Simulation summary

formula, space group, system, experiment, theory, result
Hg7SSe6, Imm2, -, -, PBE+D3(BJ), mean atomic volume 29.2 A^3/atom
Pt2Mo-type MoNi2, No. 71, +2% (001) biaxial strain, -, GGA-PBEsol, a 2.642 Å; unit-cell parameter b 3.686 Å; cell length c 7.514 Å; D_calc 9.683 g cm⁻³; average nearest-neighbor distance 2.490 Å; smallest first-neighbour distance of nickel 2.490 Å
Cd2MnFeF10, P21/c, -, -, PBE+U, a 7.891 Å; unit-cell parameter b 6.469 Å; cell length c 9.046 Å; β angle of the conventional unit cell 115.7 deg
AgAl, Pm, -, AgAl (R-3m): volume = 17.18 Å³/atom (diffraction), PET-OMAD-S (machine-learned potential), mean atomic volume 16.1 A^3/atom
wurtzite AlN, No. 186, at the lattice parameters of WN, "unstrained AlN (wurtzite, P63mc): band gap = 5.9 eV (300 K)", GGA-PBE, calculated electronic band gap 1.43 eV
orthorhombic MgGaScO4, No. 74, at the lattice parameters of MgGaAlO4, -, GGA-PBEsol, electron band mass 0.41 m0
4H-SiC, -, +2.25% (0001) biaxial strain, -, DFT-LDA, ΔE vs. the undeformed cell 18.77 meV atom⁻¹; average in-plane stress (tensile positive) 12.60 GPa
tetragonal MoFeCuZn, No. 99, -, -, PET-OMat-S (machine-learned potential), mean atomic volume 13.3 A^3/atom
InCu2AuSn2, I4mm, -, -, GGA-PBE, mean atomic volume 20.3 A^3/atom
Zr4Cr3N7, C2/m, -, -, GGA-PBEsol, total magnetic moment per atom 0.51 μB/atom
tetragonal Ca2ZnO2Cl2, No. 139, -, -, GGA-PBEsol, mean atomic volume 16.0 A^3/atom
monoclinic Cu2InGaO4, No. 12, pressure: 5 GPa, -, AM05, electron band mass 0.47 m0
orthorhombic LaWSb3, No. 57, -, -, GGA-PBE, calculated electronic band gap 0.00 eV
L10 PtZn, No. 123, -, -, PET-OMat-S (machine-learned potential), ΔEf -0.57 eV/atom
cubic GaP, -, -2% (110) biaxial strain, "unstrained GaP (cubic, F-43m): hole mass = 0.6 m_e", PW91, hole eff. mass (directional harmonic avg.) 0.205 m0; ΔE vs. the undeformed cell 9.544 meV atom⁻¹; average in-plane stress (tensile positive) -3.600 GPa
Mg2GeSiO6, Cc, -2.4% biaxial strain in the (010) plane, -, r²SCAN, calculated electronic band gap 4.14 eV